1. Cu3CoNi2P3 (copper cobalt nickel phosphide) in Amm2, ε_biax = -1% in the (010) plane: PET-MAD-S 1.6 (machine-learned potential) volume per atom 11.4 Å^3/atom
2. In2PAs in Cm: AM05 (remark: doubtful: so small a gap may close between the k-points) theoretical band-gap energy 0.09 eV
3. ZrGeO4 in P4/nbm: WC (remark: doubtful) m_h* (harmonic average over directions) 2.496 mₑ
4. Li2HfMoO6 (lithium hafnium molybdenum oxide) in R3, -0.5% [0001] uniaxial strain: DFT (PBEsol) lattice constant a 5.155 Å, length of lattice vector c 13.70 Å, crystal density 6.074 g/cm^3, avg. NN distance r_NN 1.941 Å, distance from oxygen to the closest atom in its first coordination shell 1.843 Å, longest O–neighbour distance in the first coordination sphere 2.173 Å
5. B2NAs in C2/m: DFT (r2SCAN) (remark: doubtful: it includes the strain energy of another functional's geometry) enthalpy of formation -0.12 eV atom⁻¹
6. Ta-Nb-Ru compound Ta3Nb4Ru7 in P4mm, ε_biax = +2.25% in the (001) plane: DFT (PBE) (remark: doubtful) strain energy 12.11 meV/atom
7. TaNbW2 in F-43m, at 3 GPa: PW91 density of states N(E) averaged over approximately E_F ± 0.2 eV 0.680 states/eV per atom, average electron speed at the Fermi level 6.970 10⁵ m/s
8. Cu2SiO4 in I41/amd: SevenNet-l3i5 (machine-learned potential) shear modulus (VRH average) 41.34 GPa, Young's modulus (Voigt–Reuss–Hill average) 106.6 GPa, elastic tensor component C11 308.1 GPa, elastic tensor component C12 136.1 GPa, elastic tensor component C13 63.01 GPa, elastic tensor component C33 40.92 GPa
9. CoZn in P-6m2, +2.25% biaxial strain in the (0001) plane, other dimensions held: DFT (PBEsol) theoretical band-gap energy 0.00 eV
10. α-Al2O3, under 5 GPa pressure: DFT (LDA) volume per atom 8.1 Å^3/atom [measured: Al2O3 (R-3c) at ambient pressure: volume = 8.48 Å³/atom (diffraction)]
11. CaZn2P2 (calcium zinc phosphide) in P-3m1, ε_biax = +1% in the (0001) plane: DFT (LDA) theoretical band-gap energy 0.59 eV
12. NaSmS2 in R-3m: PET-OMat-S (machine-learned potential) volume per atom 24.1 Å^3/atom